Calculated properties

With mBEEF, we obtain for the (1 1 0) NbRu₂Fe surface (P4/mmm, #123) (8.8 Å film) a calculated bandgap energy of 0.00 eV.
With HSE06, we obtain for the (112̄0) KLi₂AsBr₆ surface (R3̄, #148) (13.4 Å film) a calculated direct band gap of 3.649 eV.
With r2SCAN, we obtain for Co₆CuAg (Pmm2, #25) a Poisson's ratio (Hill) of 0.333, a longitudinal wave velocity of the polycrystalline aggregate of 5.353 km s⁻¹, a polycrystalline shear wave velocity of 2.681 km s⁻¹ and a θ_D from the mean sound velocity of 393.9 K.
Calculations on HfTa₂Rh₃Zn₆ (Cmm2, #35) with TM yield an average DOS within approximately ±0.4 eV of the Fermi level of 0.499 states/eV per atom.
Calculations on Rh on the Ti site in titanium nitride (1 in 16) with vdW-DF3-opt2 (remark: doubtful: it includes the strain energy of another functional's geometry) yield a substitution energy E_sub of 5.94 eV.
With r2SCAN+rVV10, we obtain for the (10-10) surface of YCuPb (P63mc) (7.9 Å film) (remark: doubtful: it includes the strain energy of another functional's geometry) a surface energy γ of 1.59 J/m2.
Calculations on LiPoO₂Br (P2₁/m, #11) with r2SCAN+rVV10 yield a volume of 18.3 Å3/atom.
With r2SCAN, we obtain for Ta on the Ti site in Ti₂Si₃C₅ (I4̄m2, #119) (1 in 10) a substitution energy E_sub of 0.54 eV.
With HSE03, we obtain for the (0 0 1) cerium monoxide surface (Fm3̄m, #225) (14.8 Å film) a workfunction of 2.15 eV.
Calculations on Ga on the Al site in YAP (yttrium orthoaluminate) (1 in 8) with r2SCAN yield a unit cell dimension a of 5.355 Å, a lattice parameter b of 7.399 Å, a c lattice constant of 5.190 Å, an average distance from the dopant site to its 6 nearest neighbors of 1.966 Å and a ΔV/V (per-atom volumes) of 1.047 %.
Calculations on Hf on the Zr site (site 2 of 2) in Lu₄Zr₃O₁₂ (P1̄, #2) (1 in 6) with PBEsol yield a calculated widest DOS gap near the Fermi level E_F of 4.126 eV and a calculated energy separation between the highest filled and lowest empty states of 4.126 eV.
Calculations on Sn on the Al site in ScAl₂N₃ (I4̄m2, #119) (1 in 10) with HSE06 (remark: doubtful) yield a net spin magnetisation per cell of 0.000 μB and a max. atomic spin moment m_s of 0.000 μB.
With WC, we obtain for P on the C site in cadmium oxalate (P2₁/c, #14) (1 in 8) (remark: doubtful: it includes the strain energy of another functional's geometry) a substitution energy E_sub of 0.04 eV.
Calculations on Bi on the P site in EuAgP (P6₃/mmc, #194) (1 in 8) with PBEsol yield a substitution energy E_sub of 1.23 eV.
Calculations on germanium (P3̄m1, #164) with B3PW91 yield a calculated widest DOS gap near the Fermi level E_F of 0.265 eV and a calculated energy separation between the highest filled and lowest empty states of 0.265 eV.
With r2SCAN, we obtain for Ag₂Al (C2/m, #12) a volume of 16.6 Å3/atom.
Calculations on Ni₂Pd₄Ge₃ (Amm2, #38) with MACE-MPA-0 (machine-learned potential) yield a bulk modulus B_0 of 142 GPa.
With optPBE-vdW, we obtain for the (1 1 0) IrCoCuAl surface (F4̄3m, #216) (4.1 Å film) (remark: doubtful: it includes the strain energy of another functional's geometry) a surface energy γ of 1.94 J/m2.
Calculations on the (110) surface of RbLiO (Pnma) (9.2 Å film) with HSE06 yield an electron affinity χ of 0.88 eV.
Calculations on Tl₆SI₄ (P4/mnc, #128) with r2SCAN yield a unit cell dimension a of 9.333 Å and a c lattice constant of 9.801 Å. In experiments on it, a = 9.176, c = 9.588 Å (293 K, diffraction).
With r2SCAN, we obtain for Mn on the Al site in CsCl-type cobalt aluminide (1 in 16) an average DOS within approximately ±0.4 eV of the Fermi level of 0.370 states/eV per atom, a spin polarisation near the Fermi level of 48.18 %, a net spin magnetisation per cell of 6.373 μB and a max. atomic spin moment m_s of 3.462 μB.
Calculations on the (11-20) surface of TiCu2Al4 (R3m) (5.6 Å film) with SG4 (remark: doubtful: it includes the strain energy of another functional's geometry) yield a surface energy γ of 1.44 J/m2.
With r2SCAN+rVV10, we obtain for F on the O site (site 4 of 4) in YLuTa₂O₈ (C2, #5) (12.5% F) a calculated widest DOS gap near the Fermi level E_F of 3.614 eV and a calculated energy separation between the highest filled and lowest empty states of 0.723 eV.
With HSE06, we obtain for the (112̄0) In₂Ga₂N₃As surface (R3m, #160) (3.5 Å film) a calculated direct band gap of 2.708 eV.